DFT results

When WMoGeSi₃ (No. 38) (+3% uniaxial deformation along [100]) is calculated with DFT (PBE), the volume is 14 Å³ per atom.
We ran PW91 on LaSnRuTiO6 (F-43m) and found that its magnetic moment is 0.1 μB per atom.
When molybdenum mononitride (MoN) (No. 194) is calculated with revPBE, the volume is 10 Å³ per atom. Experimentally, MoN (P63mc) has a volume of 10.01 Å³/atom (diffraction).
We ran DFT-LDA on InBAl2As4 (Pm) and found that its lowest optical phonon at the zone centre (negative if imaginary) is 57.94 cm⁻¹.
When CsKNiF₆ (No. 216) is calculated with DFT (PBE), the electron effective mass is 4.26 electron masses.
We ran HSE06@PBE on HfZr2SiO8 (P-4m2) and found that its theoretical smallest direct gap is 3.160 eV.
We ran DFT (PBE) on Ag5InSn2 (Pmm2) (at 4 GPa) and found that its density of states within about 0.2 eV of the Fermi level is 0.274 states/eV per atom.
When In₃ScN₄ (No. 156) (with the lattice vectors of In₃AlN₄) is calculated with r2SCAN meta-GGA, the bulk modulus is 190 GPa.
When V₂O₂Se (No. 109) (4.5 GPa) is calculated with rSCAN (remark: doubtful), the volume is 14 Å³ per atom.
When In₅Sn (No. 155) is calculated with PET-MAD-S 1.6 (machine-learned potential), the volume is 26 Å³ per atom.
When HoFe₃Tl₂ (No. 191) is calculated with DFT (PBE), the formation energy is 0.3 eV per atom.
When δ-hafnium nitride is calculated with SCAN, the volume is 11 Å³ per atom. In the lab, it shows a volume of 11.53 Å³/atom (diffraction).
When Ta3Nb3C4 (P3m1) is calculated with DFT (PBE), the volume is 13 Å³ per atom.
When S (P3121) is calculated with MACE-MPA-0 (machine-learned potential) (remark: doubtful: it relaxed to a cell whose proportions differ from the given one's by over 8%), the volume is 37 Å³ per atom. In experiments on S (Fddd), the volume is 25.52 Å³/atom (diffraction).
We ran DFT (PBE) on NaEuZn2 (P4/mmm) (remark: not the ground state) and found that its density of states at the Fermi level is 0.883 states/eV per atom and its largest spin moment on one atom is 6.576 μB.
We ran DFT (PBEsol) on InSb₃Se₂Te₄ (No. 8) and found that its formation energy is -0.2 eV per atom.
We ran mBJ on Sn₄S₇Se (No. 160) and found that its electron effective mass is 0.47 electron masses.
We ran DFT (PBE) on ZrSiO4 (P-4m2) and found that its theoretical smallest direct gap is 2.212 eV.
We ran DFT (PBE) on In₅GaAs₆ (No. 6) (+1.5% (010) biaxial strain, out-of-plane dimension fixed) and found that its energy relative to the unstrained cell is 4.136 meV/atom and its mean in-plane stress, positive in tension is 1.724 GPa.
We ran DFT (PBEsol) on Ba₂FeTeO₆ (No. 225) and found that its bulk modulus is 144 GPa.
We ran PET-OMat-S (machine-learned potential) on Fe₇O₈ (No. 166) (-4.5% uniaxial deformation along [0001]) and found that its volume is 11 Å³ per atom.
We ran r2SCAN meta-GGA on Na2Fe2Ge2O7 (Ama2) and found that its largest spin moment on one atom is 3.560 μB.
We ran DFT (PBEsol) on bismuth-IV (remark: doubtful: it includes the strain energy of another functional's geometry) and found that its energy relative to the C2/m structure is 12.17 meV/atom.
We ran DFT-LDA on InGa₂P₂Bi (No. 156) and found that its formation energy is -0.1 eV per atom.
When MoRu (No. 187) is calculated with DFT (PBE), the volume is 15 Å³ per atom.
We ran PET-MAD-S 1.6 (machine-learned potential) on GeSiO₄ (No. 65) (+2% uniaxial deformation along [010]) (remark: without LO-TO splitting) and found that its highest zone-center phonon is 870 cm⁻¹.
We ran GFN1-xTB (tight binding) on TaW₂MoS₈ (No. 25) (+1.6% uniaxial deformation along [100]) and found that its volume is 17 Å³ per atom.
We ran DFT-LDA on ZrNb₂IrSi₄ (No. 6) and found that its theoretical band gap is 0.0 eV.
When La₂MnVO₆ (No. 123) is calculated with rSCAN, the magnetic moment is 0.6 μB per atom.
We ran rVV10 on a sheet of Fe2AsI (+1% uniaxial strain in its plane, at right angles to a shortest lattice vector, other dimensions held) (remark: doubtful) and found that its work function is 5.3 eV.
When Cd₄SeSTe₂ (No. 6) (biaxially strained by -2.4% in the (001) plane) is calculated with r2SCAN meta-GGA, the energy relative to the unstrained cell is 8.034 meV/atom and the mean in-plane stress, positive in tension is -1.590 GPa.
We ran rev-vdW-DF2 on Al₂Ge₄O₁₁ (No. 2) (+0.5% uniaxial deformation along [010]) and found that its hole mass (harmonic mean over directions) is 3.238 m_e, its energy relative to the unstrained cell is 0.081 meV/atom and its uniaxial stress, positive in tension is 0.486 GPa.